Simulation summary

## CdCl2-type nickel chloride, biaxial ε∥ = +2%, (0001) plane
r2SCAN+rVV10 results
unit-cell parameter a: 3.513 Å
unit-cell parameter c: 16.87 Å
mass density: 3.579 g cm⁻³
mean NN distance: 2.406 Å
shortest Ni–neighbor distance in the first coordination shell: 2.406 Å
d_max from Ni to its first coordination shell: 2.406 Å
measured: unstrained NiCl2 (R-3m): a = 3.483, c = 17.4 Å (diffraction), density = 3.54 g/cm³

## monoclinic MgZn₅O₆ (Cm), biaxial ε∥ = +1.6%, (001) plane
DFT (PBE) results
unit-cell parameter a: 12.19 Å
unit-cell parameter b: 3.347 Å
unit-cell parameter c: 7.637 Å
mass density: 4.936 g cm⁻³
mean NN distance: 2.006 Å
shortest O–neighbor distance in the first coordination shell: 1.992 Å

## rhombohedral ordered Sn₀.₂Si₀.₃Ge₀.₅ (R3m), biaxial ε∥ = -0.75%, (11-20) plane
DFT (PBE) results
unit-cell parameter a: 4.110 Å
unit-cell parameter c: 50.40 Å
mass density: 4.601 g cm⁻³
mean NN distance: 2.473 Å
shortest Si–neighbor distance in the first coordination shell: 2.401 Å
d_max from Si to its first coordination shell: 2.496 Å

## Sc5InN6 (Cmmm), -2% biaxial strain in the (001) plane
DFT (PBEsol) results
unit-cell parameter a: 4.407 Å
unit-cell parameter b: 13.24 Å
unit-cell parameter c: 4.553 Å
mass density: 5.295 g cm⁻³
mean NN distance: 2.177 Å
shortest Sc–neighbor distance in the first coordination shell: 2.134 Å

## cubic perovskite strontium titanate, +2.25% [111] uniaxial strain
DFT (PBE) results
unit-cell parameter a: 3.949 Å
mass density: 4.951 g cm⁻³
mean NN distance: 2.133 Å
shortest O–neighbor distance in the first coordination shell: 1.974 Å
d_max from O to its first coordination shell: 1.974 Å
mean lateral strain ε_lat: -0.508 %
measured: unstrained SrTiO3 (Pm-3m): density = 5.04 g/cm³; unstrained SrTiO3 (cubic perovskite, Pm-3m): a = 3.905 Å (bulk)

## wurtzite MgO (P63mc), +1.5% biaxial strain in the (11-20) plane
DFT (PBEsol) results
unit-cell parameter a: 3.326 Å
unit-cell parameter c: 5.091 Å
mass density: 2.786 g cm⁻³
mean NN distance: 1.981 Å
shortest Mg–neighbor distance in the first coordination shell: 1.981 Å
d_max from Mg to its first coordination shell: 1.999 Å
measured: unstrained MgO (magnesia, Fm-3m): density = 3.58 g/cm³

## tetragonal ZnLa₄HgSe₈ (I-4), biaxial ε∥ = -1%, (001) plane
DFT (PBE) results
unit-cell parameter a: 9.892 Å
unit-cell parameter c: 9.180 Å
mass density: 5.374 g cm⁻³
mean NN distance: 2.728 Å
shortest Hg–neighbor distance in the first coordination shell: 2.731 Å
d_max from Hg to its first coordination shell: 2.731 Å

## trigonal Al₃As₂Sb (P3m1), biaxial ε∥ = +0.5%, (0001) plane
r2SCAN meta-GGA results
unit-cell parameter a: 4.141 Å
unit-cell parameter c: 20.36 Å
mass density: 3.872 g cm⁻³
mean NN distance: 2.508 Å
shortest Sb–neighbor distance in the first coordination shell: 2.599 Å
d_max from Sb to its first coordination shell: 2.672 Å

## orthorhombic ordered Sn₀.₅Ge₀.₅Te (Pmn2₁)
rVV10 results
unit-cell parameter a: 4.397 Å
unit-cell parameter b: 12.27 Å
unit-cell parameter c: 4.755 Å
mass density: 5.781 g cm⁻³
mean NN distance: 2.912 Å

## trigonal ordered Sc₀.₂₅In₀.₇₅N (P3m1)
DFT (PBEsol) results
unit-cell parameter a: 3.535 Å
unit-cell parameter c: 11.20 Å
mass density: 6.104 g cm⁻³
mean NN distance: 2.131 Å

## trigonal GeSi₅C₆ (P3m1), biaxial ε∥ = -4.5%, (0001) plane
DFT (PBE) results
unit-cell parameter a: 2.981 Å
unit-cell parameter c: 15.48 Å
mass density: 3.974 g cm⁻³
mean NN distance: 1.849 Å
shortest C–neighbor distance in the first coordination shell: 1.842 Å
d_max from C to its first coordination shell: 1.985 Å

## tetragonal magnesium hafnate (P4mm)
DFT-LDA results
unit-cell parameter a: 3.930 Å
unit-cell parameter c: 4.244 Å
mass density: 6.355 g cm⁻³
mean NN distance: 1.998 Å

## orthorhombic SnGeSi (Pmm2), -1.5% [001] uniaxial strain
r2SCAN meta-GGA results
unit-cell parameter a: 4.157 Å
unit-cell parameter b: 4.188 Å
unit-cell parameter c: 17.49 Å
mass density: 4.787 g cm⁻³
mean NN distance: 2.507 Å
shortest Si–neighbor distance in the first coordination shell: 2.422 Å

## monoclinic NaAgIn₂S₄ (C2/m), under an applied pressure of 2 GPa
DFT (PBEsol) results
unit-cell parameter a: 14.48 Å
unit-cell parameter b: 3.725 Å
unit-cell parameter c: 6.407 Å
mass density: 5.198 g cm⁻³
mean NN distance: 2.640 Å
shortest Na–neighbor distance in the first coordination shell: 2.782 Å

## monoclinic SnGeSiN₄ (P2₁/m)
DFT-LDA results
unit-cell parameter a: 8.089 Å
unit-cell parameter b: 3.101 Å
unit-cell parameter c: 8.202 Å
mass density: 5.108 g cm⁻³
mean NN distance: 1.798 Å
angle between the a and c axes of the conventional cell: 119.5 degrees

## NbO2 (I41/amd)
r2SCAN meta-GGA results
unit-cell parameter a: 4.013 Å
unit-cell parameter c: 8.805 Å
mass density: 5.852 g cm⁻³
mean NN distance: 2.007 Å
shortest O–neighbor distance in the first coordination shell: 2.007 Å
d_max from O to its first coordination shell: 2.152 Å
measured: NbO2 (tetragonal, I41/a): density = 5.9 g/cm³ (theoretical density)

## monoclinic IrCoNi₂Si₄ (Pm)
DFT (PBEsol) results
unit-cell parameter a: 5.197 Å
unit-cell parameter b: 3.263 Å
unit-cell parameter c: 5.854 Å
mass density: 8.043 g cm⁻³
mean NN distance: 2.294 Å
angle between the a and c axes of the conventional cell: 90.06 degrees

## rhombohedral ordered W₀.₅Mo₀.₅ (R-3m), under an applied pressure of 6 GPa
DFT (PBEsol) results
unit-cell parameter a: 2.946 Å
unit-cell parameter c: 12.46 Å
mass density: 14.88 g cm⁻³
mean NN distance: 2.684 Å

## rhombohedral Bi₄Te₂Se (R-3m), +0.8% [1-100] uniaxial strain
PBE+D3(BJ) results
unit-cell parameter a: 4.412 Å
unit-cell parameter c: 40.74 Å
mass density: 8.533 g cm⁻³
mean NN distance: 3.067 Å
shortest Bi–neighbor distance in the first coordination shell: 3.048 Å
d_max from Bi to its first coordination shell: 3.097 Å

## hexagonal Co₅Cu₃ (P-6m2), biaxial ε∥ = -2.4%, (0001) plane
DFT (PBE) results
unit-cell parameter a: 2.455 Å
unit-cell parameter c: 16.82 Å
mass density: 9.181 g cm⁻³
mean NN distance: 2.455 Å
shortest Cu–neighbor distance in the first coordination shell: 2.455 Å
d_max from Cu to its first coordination shell: 2.601 Å

## Ba2LaTaO6 (C2/m), -1% biaxial strain in the (001) plane
DFT (PBEsol) results
unit-cell parameter a: 10.38 Å
unit-cell parameter b: 6.002 Å
unit-cell parameter c: 6.167 Å
mass density: 7.243 g cm⁻³
mean NN distance: 2.178 Å
shortest Ta–neighbor distance in the first coordination shell: 1.999 Å

## tetragonal AuInO₂ (P4mm)
PBE+D3(BJ) results
unit-cell parameter a: 3.980 Å
unit-cell parameter c: 3.552 Å
mass density: 10.14 g cm⁻³
mean NN distance: 2.213 Å

## trigonal InGa₃Se₂S₂ (P3m1), -1% [11-20] uniaxial strain
PBE+D3(BJ) results
unit-cell parameter a: 3.744 Å
unit-cell parameter c: 15.98 Å
mass density: 4.703 g cm⁻³
mean NN distance: 2.459 Å
shortest In–neighbor distance in the first coordination shell: 2.594 Å
d_max from In to its first coordination shell: 2.613 Å

## orthorhombic Ba₂BiTaO₆ (Pmm2)
DFT (PBEsol) results
unit-cell parameter a: 4.050 Å
unit-cell parameter b: 7.961 Å
unit-cell parameter c: 5.386 Å
mass density: 7.273 g cm⁻³
mean NN distance: 2.124 Å

## trigonal Na₂SO (P31m), biaxial ε∥ = -1%, (0001) plane
DFT (PBE) results
unit-cell parameter a: 7.104 Å
unit-cell parameter c: 4.865 Å
mass density: 2.203 g cm⁻³
mean NN distance: 2.054 Å
shortest Na–neighbor distance in the first coordination shell: 2.282 Å
d_max from Na to its first coordination shell: 2.499 Å

## monoclinic Ti₄CoNi₃Si₄ (Pm), biaxial ε∥ = -2%, (001) plane
DFT (PBE) results
unit-cell parameter a: 6.031 Å
unit-cell parameter b: 3.588 Å
unit-cell parameter c: 7.123 Å
mass density: 5.805 g cm⁻³
mean NN distance: 2.376 Å
shortest Si–neighbor distance in the first coordination shell: 2.275 Å

## rhombohedral Cd₂AsBr (R3m)
DFT-LDA results
unit-cell parameter a: 4.394 Å
unit-cell parameter c: 20.92 Å
mass density: 5.407 g cm⁻³
mean NN distance: 2.598 Å

## hexagonal iron telluride, -0.5% [0001] uniaxial strain
DFT (PBEsol) results
unit-cell parameter a: 4.016 Å
unit-cell parameter c: 4.951 Å
mass density: 8.809 g cm⁻³
mean NN distance: 2.552 Å
shortest Te–neighbor distance in the first coordination shell: 2.628 Å
d_max from Te to its first coordination shell: 2.628 Å
measured: unstrained FeTe (NiAs type, P63/mmc): a = 3.8, c = 5.651 Å (298 K); unstrained FeTe (tetragonal, P4/nmm): density = 6.8 g/cm³ (298 K)

## rhombohedral ZnGeS₂ (R-3m)
DFT (PBEsol) results
unit-cell parameter a: 3.690 Å
unit-cell parameter c: 17.77 Å
mass density: 4.806 g cm⁻³
mean NN distance: 2.567 Å

## rhombohedral GaInNAs (R3m), under an applied pressure of 2 GPa
rVV10 results
unit-cell parameter a: 3.140 Å
unit-cell parameter c: 26.11 Å
mass density: 6.108 g cm⁻³
mean NN distance: 2.170 Å
shortest Ga–neighbor distance in the first coordination shell: 1.935 Å
d_max from Ga to its first coordination shell: 1.935 Å

## hexagonal La₅Bi₃ (P6₃/mcm)
DFT (PBE) results
unit-cell parameter a: 9.734 Å
unit-cell parameter c: 6.750 Å
mass density: 7.925 g cm⁻³
mean NN distance: 3.316 Å

## monoclinic yttrium tantalate (P2₁), biaxial ε∥ = -1%, (001) plane
DFT (PBEsol) results
unit-cell parameter a: 5.083 Å
unit-cell parameter b: 5.128 Å
unit-cell parameter c: 5.383 Å
mass density: 7.963 g cm⁻³
mean NN distance: 2.032 Å
shortest Ta–neighbor distance in the first coordination shell: 1.959 Å
measured: unstrained YTaO4 (phase not stated): density = 7.5 g/cm³ (Nb-activated phosphor)